Computed values

HSE06@PBE gives ordered Na₀.₅Li₀.₅S (P3m1) (+0.75% biaxial strain in the (0001) plane) a calculated minimum direct energy gap of 2.301 eV.

LDA predicts that AlNaSi (P4/nmm) (-0.5% biaxial strain in the (110) plane) has an electronic DOS in a window of about ±0.2 eV centered on the Fermi energy of 0.141 states/eV per atom, a ΔE vs. the undeformed cell of 0.218 meV atom⁻¹ and an average of the two in-plane principal stresses (tension taken as positive) of -0.371 GPa.

AM05 predicts that Heusler Ni₂MnSi has a magnetic moment of 0.94 Bohr magnetons per atom.

GW (G₀W₀@PBEsol) predicts that InGaS2 (R3m) has a calculated minimum direct energy gap of 1.827 eV.

r2SCAN predicts that TaCoLiO₄ (P4₃22) has a magnetic moment of 0.00 Bohr magnetons per atom.

PBEsol gives NiAs-type VP a volume of 12.9 Å3/atom. In the lab, it shows a volume of 13.62 Å³/atom (diffraction).

PET-OMat-S (machine-learned potential) predicts that Hg₄K₃CsSb₄ (P2/m) (+1.5% uniaxial strain along [100]) has a ΔE vs. the undeformed cell of 1.264 meV atom⁻¹ and a uniaxial tensile stress (negative in compression) of 0.714 GPa.

HSE06 gives a sheet of MoWS4 (+3% biaxial strain in its plane) an EA of 4.35 eV.

PBEsol predicts that W₃Ti (Ama2) has a volume of 15.7 Å3/atom.

GFN1-xTB (tight binding) predicts that ordered MoS₁.₂₅Se₀.₇₅ (P3m1) (remark: doubtful: it relaxed to a cell whose proportions differ from the given one's by over 8%) has a calculated electronic band gap of 0.38 eV.

PBE+D3(BJ) predicts that O1-NiO₂ (-0.5% biaxial strain in the (0001) plane) has a ΔE vs. the undeformed cell of 0.727 meV atom⁻¹ and an average of the two in-plane principal stresses (tension taken as positive) of -1.974 GPa.

PET-MAD-S 1.6 (machine-learned potential) predicts that Zr6CN5 (C2/m) (+1.5% biaxial strain in the (010) plane) has a ΔE vs. the undeformed cell of 8.972 meV atom⁻¹ and an average of the two in-plane principal stresses (tension taken as positive) of 7.416 GPa.

LDA gives WHfCu₂O₆ (R3̄) (remark: doubtful: it includes the strain energy of another functional's geometry) an E_form of -2.26 eV/atom.

PBE predicts that NiPd₆Ca₃P₄ (C2/m) has an a-axis lattice constant of 15.39 Å, a unit-cell parameter b of 4.048 Å, a lattice parameter c of 9.271 Å and a conventional-cell β of 125.6 degrees.

PBEsol predicts that Sn₂LuCsO₆ (I4̄2m) has a conduction-band effective mass of 0.23 mₑ.

MACE-MPA-0 (machine-learned potential) gives GaInO₃ (Cm) (+2% uniaxial strain along [001]) a ΔE vs. the undeformed cell of 1.500 meV atom⁻¹ and a uniaxial tensile stress (negative in compression) of 2.086 GPa.